MACE-MPA-0 (machine-learned potential) run on L12 PtNi3 (Pm-3m), +2% biaxial strain in the (111) plane finished: volume per atom = 13 Å3/atom
r2SCAN meta-GGA run on BaCaCu8P4 (C2/m) finished: N(E) within ~0.4 eV of E_F = 0.340 states/eV per atom
HSE06 hybrid DFT run on ditungsten boride (I4/mcm), at 6 GPa finished: calculated E_gap = 0.0 eV; vs experiment: W2B (I4/mcm) at ambient pressure: band gap 0 eV (a metal, no gap)
MACE-MPA-0 (machine-learned potential) run on Na4CdZnSn2 (C2/m) finished: volume per atom = 28 Å3/atom